DFT results

## hexagonal TiBaS3 in P63/mmc, no. 194, under 3 GPa
GGA-PBE results
a: 6.640 Å
c-axis length: 5.742 Å
crystal density: 4.261 g cm⁻³
average nearest-neighbour interatomic distance: 2.598 Å
minimum distance from S to its nearest neighbors: 2.417 Å
maximum first-shell bond length around sulfur: 2.417 Å
observed: TiBaS3 (P63/mmc) at ambient pressure: a = 6.756, c = 5.798 Å (diffraction)

## SbAlPAs in P3m1
GGA-PBEsol results
crystal density: 3.955 g cm⁻³
average nearest-neighbour interatomic distance: 2.485 Å
a: 3.878 Å
c-axis length: 8.209 Å
average distance from the Sb site to its 4 nearest neighbors: 2.891 Å

## Mg5S4Te in R-3m
PET-MAD-S 1.6 (machine-learned potential) results
average volume per atom: 19.2 Å³ per atom

## ScNiP in F-43m
DFT-LDA results
average volume per atom: 14.3 Å³ per atom

## AlCl3 in C2/m, no. 12, under 1 GPa
GW (G0W0@PBE) results
calculated bandgap energy: 7.71 eV

## TiNbSi4 in Amm2
GGA-PBE results
calculated bandgap energy: 0.00 eV

## AlCuAgPt in Pmmm, no. 47, uniaxially strained by +0.5% along [010]
r²SCAN results
calculated bandgap energy: 0.00 eV

## K2SeBr6 in Fm-3m, +1% uniaxial strain along [110], other dimensions held
r²SCAN results
remark: doubtful
directionally averaged hole effective mass (harmonic mean): 1.093 m0